Calculated properties

Task: estimate the DFT-PBEsol result for Hg5ZnS2Te4 (P3m1) (remark: doubtful: it includes the strain energy of another functional's geometry).
Answer: enthalpy of formation -0.21 eV/atom

Task: estimate the DFT-PBEsol result for TaSn2 (Fddd).
Answer: enthalpy of formation -0.10 eV/atom

Task: estimate the DFT-r2SCAN result for Ga3Nb2Si (Fddd).
Answer: enthalpy of formation -0.25 eV/atom

Q: What does MACE-MPA-0 (machine-learned potential) give for PtSi (Pmmn) (remark: doubtful: it relaxed to a cell whose proportions differ from the given one's by over 8%)?
A: The enthalpy of formation is -0.54 eV/atom.
Experimentally, PtSi (Pnma) has a formation enthalpy of -120 kJ/mol (298.15 K).

Q: What does DFT-r2SCAN give for AlInAg2S2TeSe (P1) (remark: doubtful: it includes the strain energy of another functional's geometry)?
A: The enthalpy of formation is -0.61 eV/atom.

Q: What does DFT-r2SCAN give for L10 MnNi (P4/mmm)?
A: The enthalpy of formation is -0.22 eV/atom.

Task: estimate the PET-OMat-S (machine-learned potential) result for Sc5Co4Ge (P4/mmm).
Answer: enthalpy of formation -0.42 eV/atom

Task: estimate the MACE-MPA-0 (machine-learned potential) result for Pt3Al (I4/mcm).
Answer: enthalpy of formation -0.70 eV/atom
Measurements on Pt3Al (P4/mbm) find a formation enthalpy of -280 kJ/mol (quoted from the de Boer 1988 and Pretorius 1991 compilations).

Q: What does SevenNet-l3i5+D3(BJ) (machine-learned potential) give for La2Nb2SiO9 (C2/m)?
A: The enthalpy of formation is -2.99 eV/atom.

Task: estimate the DFT-r2SCAN result for ScAgTeS (I2_12_12_1).
Answer: enthalpy of formation -1.03 eV/atom

Q: What does RPA@r2SCAN give for orthorhombic CHN (Imm2)?
A: The enthalpy of formation is 0.29 eV/atom.

Q: What does SevenNet-0 (machine-learned potential) give for CoCa3C4 (C2/m) (remark: doubtful: it relaxed to a cell whose proportions differ from the given one's by over 8%)?
A: The enthalpy of formation is -0.17 eV/atom.

Q: What does MACE-MPA-0 (machine-learned potential) give for ZnBePb2Se4 (Pmmm)?
A: The enthalpy of formation is -0.21 eV/atom.

Q: What does BEEF-vdW give for ZrPt2Ge3 (I4/mmm) (remark: doubtful: it includes the strain energy of another functional's geometry)?
A: The enthalpy of formation is -0.41 eV/atom.

Task: estimate the DFT-r2SCAN result for Sn3GaMn4 (R3).
Answer: enthalpy of formation 0.05 eV/atom

Q: What does DFT-PBEsol give for NbV2CrN4 (Cmmm)?
A: The enthalpy of formation is -0.96 eV/atom.